Cu2MnNi(1 0 0) slab (I-4m2), 7.2 Å film
functional: r²SCAN
work function: 4.3 eV

NiCuAl2 (R3m), (11-20) surface, 8.2 Å film
functional: GGA-PBEsol
work function: 4.3 eV

CoNi(11-20) slab (P-6m2), 4.9 Å film
functional: GGA-PBEsol
work function: 4.6 eV

GeMnSc(0 0 1) slab (I4/mmm), 13.4 Å film
functional: GGA-PBEsol
work function: 3.4 eV

orthorhombic IrSi(0 1 0) slab, 6.5 Å film
functional: LDA
work function: 4.9 eV
experimental value: IrSi (Pnma): work function = 5.08 eV (photoemission in UHV)

Cu2PdPt8(1 0 0) slab (C2/m), 13.4 Å film
functional: vdW-DF-cx
work function: 5.2 eV

LaRhP (P63/mmc), (11-20) surface, 6.1 Å film
functional: GGA-PBEsol
work function: 3.4 eV

MgZr3(1 0 0) slab (Pmmn), 10.3 Å film
functional: r²SCAN
work function: 4.1 eV

Hf2ZrTiN4 (R-3m), (11-20) surface, 6.3 Å film
functional: rev-vdW-DF2
work function: 3.5 eV

GaNTi3(1 0 0) slab (P4/mbm), 11.3 Å film
functional: SG4
work function: 2.6 eV

AlGa2Pt2(11-20) slab (P-3m1), 12.7 Å film
functional: r2SCAN+SOC
work function: 4.9 eV

AsO4Pd(1 1 0) slab (I4_1md), 9.2 Å film
functional: TASK
work function: 7.3 eV

AuZn2Zr(1 1 0) slab (F-43m), 4.5 Å film
functional: GGA-PBEsol
work function: 4.4 eV

W2Al (P-3m1), (11-20) surface, 13.3 Å film
functional: GGA-PBEsol
work function: 4.9 eV

Ge3NiTi4(1 0 0) slab (I4/mcm), 9.7 Å film
functional: r²SCAN
remark: doubtful
work function: 3.9 eV

GeNi3PdSi(11-20) slab (P3m1), 7.9 Å film
functional: r2SCAN+rVV10
work function: 5.0 eV